SevenNet-l3i5 (machine-learned potential) run on RbKAs2F8 [C2] finished: atomic volume = 19.3 Å³/atom
HSE06 run on hcp Co (remark: doubtful: it relaxed to a cell whose proportions differ from the given one's by over 8%) finished: atomic volume = 12.0 Å³/atom; vs expt.: volume = 11.07 Å³/atom (diffraction)
PBEsol run on TiSnS4 [P2221] finished: atomic volume = 25.5 Å³/atom
HSE06 run on MgPd5As [P4/mmm, No. 123] finished: atomic volume = 15.7 Å³/atom
r2SCAN run on MgZrIrCo [F-43m, No. 216], ε_biax = +1.5% in the (110) plane finished: atomic volume = 15.8 Å³/atom
PBEsol run on CoNiCuSn2 [P3m1, No. 156], ε_biax = -1% in the (11-20) plane finished: atomic volume = 15.2 Å³/atom
r2SCAN run on chalcopyrite ZnSnN2, -1% strain applied along the [001] axis finished: atomic volume = 13.5 Å³/atom
LDA run on Hf2ZrS3Se3 [P3m1, No. 156] finished: atomic volume = 22.0 Å³/atom
rMS-RPBEl run on Cu3AuIn8 [Pm-3m, No. 221] finished: atomic volume = 21.7 Å³/atom
r2SCAN run on C54 TiGe2 [Fddd], +2% biaxial strain in the (100) plane finished: atomic volume = 16.3 Å³/atom; vs expt.: unstrained TiGe2 (Fddd): volume = 15.97 Å³/atom (diffraction)
HSE06 run on WRh [Pmma, No. 51], ε_biax = -1.2% in the (010) plane finished: atomic volume = 14.2 Å³/atom
rSCAN run on GaAlPAs [R3m] finished: atomic volume = 21.7 Å³/atom
LDA run on AgSn2 [R-3m, No. 166] finished: atomic volume = 24.1 Å³/atom
PET-OMat-S (machine-learned potential) run on La2AsN [P4/mmm, No. 123] finished: atomic volume = 24.7 Å³/atom
SevenNet-l3i5 (machine-learned potential) run on NaScCdF6 [P3] finished: atomic volume = 11.6 Å³/atom
PBEsol run on BaAgSb [P63/mmc, No. 194] finished: atomic volume = 30.3 Å³/atom; vs expt.: volume = 30.99 Å³/atom (diffraction)